Computed values

1. NiPt3O6 in Cmmm, No. 65: r2SCAN+U elastic constant C11 368 GPa, elastic constant C12 164 GPa, elastic constant C13 132 GPa, elastic constant C22 369 GPa, elastic constant C23 156 GPa, elastic constant C33 365 GPa
2. Mn2PdZn9 in C2/m, No. 12: DFT-r2SCAN mean Bader effective charge Q_B of Mn 0.48 e, mean Bader effective charge Q_B of Pd -0.74 e, mean Bader effective charge Q_B of Zn -0.02 e
3. Zr5As2Te4 in R-3m, No. 166: r2SCAN+rVV10 B_0 60 GPa
4. C16H17NO5S in P-1, No. 2: r2SCAN+rVV10 conduction-band effective mass at 10° to the b direction 20 m_0
5. BaSn2S4 in Pnma, No. 62: r2SCAN+rVV10 B_0 33 GPa
6. C15H12N4O4S in P-1, No. 2: r2SCAN+rVV10 first-neighbor distance r(H–N) 1.03 Å, first-neighbor distance r(C–H) 1.08 Å, first-neighbor distance r(H–O) 1.12 Å, first-neighbor distance r(C–O) 1.23 Å, first-neighbor distance r(O–N) 1.23 Å, first-neighbor distance r(C–N) 1.33 Å
7. double perovskite Tb2NiMnO6: r2SCAN+U T_C without 4f moments 126 K, mean-field transition temperature T_MF without 4f moments 183 K, Curie-Weiss temperature Θ_CW (4f moments not included) 172 K, magnon bandwidth 83 meV, spin stiffness D 75 meV Å², exchange stiffness A 1.4 pJ/m
8. NbPt9Zn2 in P4/mmm, No. 123: DFT-r2SCAN plasma energy 4.05 eV, v_F,rms 3.81 ×10⁵ m/s, resistivity–mean free path product (ρλ) 12.6 ×10⁻¹⁶ Ω m², plasma frequency along the direction where it is lowest 3.49 eV, plasma frequency along the direction where it is highest 4.31 eV, product of bulk resistivity and mean free path (ρ_0λ) along the optimal axis 11.0 ×10⁻¹⁶ Ω m²
9. Na2S2O7 (sodium pyrosulfate) in P-1, No. 2: DFT-r2SCAN volume 12.7 Å^3/atom [experiment: volume = 12.47 Å³/atom (diffraction)]
10. Rb5SiO4(OH) in C2/m, No. 12: DFT-r2SCAN volume 19.0 Å^3/atom
11. LuBiO3 in C2/c, No. 15: r2SCAN + SOC bandgap (r2SCAN, SOC included) 3.02 eV
12. Cs5BaI8 in I-4, No. 82: r2SCAN+rVV10 total magnetic moment per atom 0.07 μB/atom